Formula & Space group & System & Method & Remark & Result & observed \\
\hline
tungstic oxide & P4/nmm, #129 & - & GGA-PBEsol & - & shear modulus (Hill average) 97.46 GPa; Young's modulus (Hill average) 246.5 GPa; energy relative to the P-421m structure 4.56 meV/atom; Poisson's ratio (Hill average) 0.265; longitudinal speed of sound in a polycrystal 6.628 km/s & - \\
titanium orthosilicate & F-43m, #216 & - & revPBE & - & calculated band gap 3.99 eV & - \\
Li6MnCl8 & Fm-3m & - & MACE-MPA-0 (machine-learned potential) & - & formation energy -1.78 eV/atom & - \\
PbSiCSn & P3m1, #156 & - & GGA-PBE & - & formation energy 0.63 eV/atom & - \\
2H-silicon carbide & - & under 5 GPa pressure & GGA-PBEsol & without LO-TO splitting & highest zone-center phonon frequency 849 cm-1 & SiC (3-layer polytype, F-43m) at ambient pressure: highest zone-centre phonon = 795 cm⁻¹ (Raman) \\
V2InO4 & I41/amd & - & PBE+U & - & volume 12.3 Å³/atom & - \\
Sn4Ge3Pb3 & Imm2, #44 & - & MACE-MPA-0 (machine-learned potential) & - & volume 33.6 Å³/atom & - \\
Rb2PdI6 & Fm-3m & -1.5% uniaxial strain along [111] & GGA-PBEsol & - & calculated band gap 0.00 eV & - \\
Mn5S4Se & Cm, #8 & using the Cd5S4Se cell parameters & GGA-PBEsol & - & net magnetic moment 2.50 μB/atom & - \\
MnCoPd3Ni3 & P-4m2, #115 & (001) plane strained biaxially by -1% & GGA-PBE & - & lattice constant a 3.691 Å; lattice constant c 7.613 Å; density 9.753 g/cm³; mean distance to the nearest neighbour 2.568 Å; shortest distance from Pd to its first shell of neighbours 2.575 Å; longest distance from Pd to its first shell of neighbours 2.763 Å & - \\
GdEuReC2 & Pnma, #62 & - & PBE+U & - & lattice constant a 6.720 Å; lattice constant b 5.295 Å; lattice constant c 10.38 Å & - \\
NaScF4 & R-3m & - & GGA-PBE & without LO-TO splitting & highest zone-center phonon frequency 471 cm-1 & - \\
L21 Ni2MnIn & - & (001) plane strained biaxially by -0.8% & optB86b-vdW & - & density of states within about 0.2 eV of the Fermi level 0.694 states/eV per atom; mean Fermi velocity 4.521 10⁵ m/s; spin polarisation near the Fermi level -34.06 %; largest spin moment on one atom 3.508 μB & unstrained Ni2MnIn (Fm-3m): ordered moment = 3.7 μB (for Mn, 15 K, XMCD) \\
TaAg3 & Pm-3m, #221 & - & GGA-PBE & - & density of states within about 0.2 eV of the Fermi level 1.857 states/eV per atom; mean Fermi velocity 2.151 10⁵ m/s; elastic constant C11 122.2 GPa; elastic constant C12 121.9 GPa; elastic constant C44 47.96 GPa & - \\
ScInN2 & R-3m, #166 & - & PBE0 & - & calculated band gap 2.86 eV & - \\
Ga2Al2P3As & Amm2, #38 & - & GGA-PBEsol & - & longest distance from As to its first shell of neighbours 2.430 Å & - \\
LiNb2AgO6 & R32, #155 & +1% uniaxial deformation along [0001] & PET-OMat-S (machine-learned potential) & - & volume 12.0 Å³/atom & - \\
Au3In2 & P-3m1 & +2% biaxial strain in the (0001) plane, other dimensions held & GGA-PBE & - & mean distance to the nearest neighbour 2.858 Å; shortest distance from In to its first shell of neighbours 2.826 Å; longest distance from In to its first shell of neighbours 3.493 Å & - \\
WMoO6 & P4mm, #99 & - & DFT-LDA & doubtful: it includes the strain energy of another functional's geometry & formation energy -2.32 eV/atom & - \\
Hf3Ti2Ga3 & P63/mcm, #193 & under biaxial strain of +1.6% in the (0001) plane, other dimensions fixed & GGA-PBEsol & doubtful & density of states within about 0.4 eV of the Fermi level 0.912 states/eV per atom; spin polarisation near the Fermi level -4.04 % & - \\
GeHf5N8 & Pm, #6 & - & PW91 & doubtful & hole mass (harmonic mean over directions) 1.631 m_e & - \\
Sn2S2SeTe & P3m1, #156 & - & GGA-PBE & doubtful: it includes the strain energy of another functional's geometry & formation energy -0.06 eV/atom & - \\
MgZnAl4O8 & F-43m, #216 & under 10 GPa pressure & GGA-PBE & - & volume 9.3 Å³/atom & - \\
TiSiC2 & R3m, #160 & - & GGA-PBE & - & hole mass (harmonic mean over directions) 1.408 m_e & - \\
Mo4SSe7 & Pm & -1.2% uniaxial strain along [100] & PBE+D3(BJ) & - & lattice constant a 5.575 Å; lattice constant b 3.268 Å; lattice constant c 12.67 Å; density 6.968 g/cm³; mean distance to the nearest neighbour 2.486 Å; shortest distance from Se to its first shell of neighbours 2.512 Å & - \\
niobium metal & Im-3m, #229 & - & GGA-PBEsol & - & volume 17.7 Å³/atom & volume = 17.98 Å³/atom (diffraction) \\
Li6CdO4 & P42/nmc, #137 & using the Li6ZnO4 cell parameters & LDA+U & - & mean electron effective mass 0.57 m_e & - \\
Sr2PdO3 & Immm, #71 & +2% strain along the [001] axis, no transverse cell relaxation & r²SCAN & - & mean distance to the nearest neighbour 2.208 Å; shortest distance from O to its first shell of neighbours 2.003 Å; longest distance from O to its first shell of neighbours 2.075 Å & - \\
Li2CoSe2 & P-4m2, #115 & - & WC & not the ground state; doubtful: it includes the strain energy of another functional's geometry & formation energy -0.66 eV/atom & - \\
TiMoN2 & P-6, #174 & (0001) plane strained biaxially by +0.8% & GGA-PBEsol & - & density of states within about 0.4 eV of the Fermi level 0.297 states/eV per atom; energy relative to the unstrained cell 2.387 meV/atom; mean in-plane stress, positive in tension 4.922 GPa & - \\
B2 MgAg & - & (001) plane strained biaxially by -1.5% & PW91 & - & volume 18.3 Å³/atom & unstrained MgAg (Pm-3m): volume = 16.85 Å³/atom (diffraction) \\
InGa2N2As & P3m1, #156 & - & r²SCAN & - & density of states within about 0.2 eV of the Fermi level 0.097 states/eV per atom & - \\